Computed values

1. rhombohedral Ge₃SbSc₈Te₄ [R3̄m]: DFT-r2SCAN V/N 23.9 Å³/atom
2. orthorhombic TiZn₁₆ [Cmcm]: DFT-r2SCAN V/N 14.4 Å³/atom [experimental value: volume 15.28 Å³/atom (diffraction)]
3. Sc2SnO2 [I4/mmm]: DFT-r2SCAN V/N 17.1 Å³/atom
4. SrScHfPt2 [I-4m2]: DFT-r2SCAN V/N 23.3 Å³/atom